First-principles data

Compound  Space group  System  Functional  Remark  Result  measured
Mg5ZnSe5Te  P3  -  PBEsol  -  volume 26.5 Å³/atom  -
ZnS  P4$_2$/mnm  -  BEEF-vdW  -  volume 21.6 Å³/atom  ZnS (8-layer polytype, P63mc): volume 19.71 Å³/atom (diffraction)
C6FI2N3O6  C2  -2% uniaxial strain along [001]  HSE06+D3  -  calculated smallest direct gap 3.195 eV; energy relative to the unstrained cell 0.315 meV/atom; uniaxial stress, positive in tension -0.144 GPa  -
Sr$_2$CuF$_6$  Cmce  -  r²SCANh  -  calculated band gap 4.37 eV  -
PH$_3$  Ama2  -  rev-vdW-DF2  doubtful  lattice constant a 6.739 Å; lattice constant b 7.689 Å; lattice constant c 4.289 Å  -
SnGeTe$_2$  R$\bar{3}$m  -  r2SCAN  -  energy of formation -0.12 eV/atom  -
cubic MoC  -  -  MACE-MPA-0 (machine-learned potential)  -  volume 10.3 Å³/atom  -
UNiSb$_2$  P4/nmm  -  PET-OMat-S (machine-learned potential)  not the ground state; without LO-TO splitting  top optical phonon 194 cm-1  -
InGaSSe  Pmn2$_1$  +1% biaxial strain in the (001) plane  r2SCAN  -  hole mass (harmonic mean over directions) 0.711 m_e; energy relative to the unstrained cell 0.654 meV/atom; mean in-plane stress, positive in tension 0.507 GPa  -
Ba$_4$TaNbO$_9$  P3c1  -  MACE-MPA-0 (machine-learned potential)  -  volume 18.1 Å³/atom  -
Pt$_2$BiSbAs$_2$  P2$_1$  -  r2SCAN  -  density of states within about 0.4 eV of the Fermi level 0.161 states/eV per atom  -
NbIrCu4  F-43m  -  HSE06  without LO-TO splitting  top optical phonon 384 cm-1  -
MgSc5Mn3Ni3  Imm2  -  HSE12s  -  calculated band gap 0.00 eV  -
CsInBiH  P3m1  -  sX-LDA  -  median energy of the optical transitions 2.277 eV  -
Mn4VFeTi2N2  I4/mmm  -  PET-OMat-S (machine-learned potential)  -  lowest optical phonon at the zone centre (negative if imaginary) 133.6 cm⁻¹  -
Ni$_2$Cu$_3$  Immm  -  SCAN+rVV10  -  density of states within about 0.2 eV of the Fermi level 0.860 states/eV per atom; largest spin moment on one atom 0.440 μB  -
Sr$_3$NbN$_3$  Cmcm  -  r2SCAN  doubtful  hole mass (harmonic mean over directions) 1.304 m_e  -
Ca2Pd6Ga  C2/m  +2% uniaxial strain along [100]  HISS  -  volume 18.3 Å³/atom  -
PtAs  P6$_3$/mmc  -  TM  -  volume 17.4 Å³/atom  -
Sc$_5$AlN$_6$  P4/mmm  -  PBEsol0  -  calculated smallest direct gap 1.627 eV  -
Ba$_2$ZnSeO$_6$  R$\bar{3}$m  -  PET-MAD-S 1.6 (machine-learned potential)  -  bulk modulus 117 GPa  -
Br  C2/m  -  rVV10  -  volume 32.2 Å³/atom  Br (Cmce): volume 32.25 Å³/atom (80 K, diffraction)
RuCuZn$_2$  Fm$\bar{3}$m  -  vdW-DF3-opt2  doubtful: it includes the strain energy of another functional's geometry  energy of formation -0.01 eV/atom  -
Pb$_3$CdSSe$_3$  P4mm  -  LDA  -  energy of formation -0.50 eV/atom  -